Calculated properties

formula  space group  system  method  result  observed
tetragonal Nb3Si2  P4/mbm  niobium-site iron (4-fold site), 16.7% Fe substitution  DFT (r2SCAN)  cell length a 6.595 Å; length of lattice vector c 3.533 Å; ⟨dNN⟩ (dopant site, 4-fold coordination) 2.531 Å; relative change in volume per atom -3.238 %  -
orthorhombic Fe2AlB2  Cmmm  -  DFT (PBEsol)  cell length a 2.891 Å; unit cell dimension b 11.00 Å; length of lattice vector c 2.791 Å  a = 2.923, b = 11.046, c = 2.875 Å (diffraction, on the paper's own axes)
NbPt2  Immm  Sb substituting for Nb, 1 in 9  DFT (r2SCAN)  cell length a 2.815 Å; unit cell dimension b 3.986 Å; length of lattice vector c 8.537 Å; ⟨dNN⟩ (dopant site, 12-fold coordination) 2.863 Å; relative change in volume per atom 0.934 %  -
trigonal Ba3Ti2MnO9  P-3m1  -  DFT (r2SCAN)  cell length a 5.600 Å; length of lattice vector c 6.859 Å  -